Calculated properties

Ga₃B₄P₇ (space group #119)
functional: r2SCAN+rVV10
volume per atom: 15.0 Å^3/atom

Ba₄Se₃Te (space group #139), +0.5% axial strain in the [110] direction
functional: PBEsol
volume per atom: 36.9 Å^3/atom

TiIrPtCo (space group #47)
functional: HSE06
volume per atom: 13.4 Å^3/atom

Nb3Ru4Cu (space group I4/mmm), -3.6% biaxial strain in the (001) plane
functional: r2SCAN
volume per atom: 14.6 Å^3/atom

CdHg₂ZnTe₄ (space group #115), (110)-plane biaxial strain: +1%
functional: r2SCAN+rVV10+SOC
volume per atom: 33.0 Å^3/atom

YSc₂GaN₄ (space group #25)
functional: PBEsol
volume per atom: 14.2 Å^3/atom

rock salt SrO
functional: PBEsol
volume per atom: 16.8 Å^3/atom
expt.: volume = 17.18 Å³/atom (diffraction)

chalcopyrite AgInSe₂ (space group #122)
functional: HSE06
volume per atom: 28.3 Å^3/atom
expt.: volume = 27.27 Å³/atom (diffraction)

Hf₂Sn (space group #69)
functional: MACE-MPA-0 (machine-learned potential)
volume per atom: 21.6 Å^3/atom

Y₂VIr₃ (space group #166)
functional: PBEsol
volume per atom: 17.3 Å^3/atom

NbPd₄ (space group #87), (001)-plane biaxial strain: -1%
functional: HSE06
volume per atom: 15.1 Å^3/atom

In₃Ga₅As₈ (space group #160)
functional: r2SCAN
volume per atom: 24.9 Å^3/atom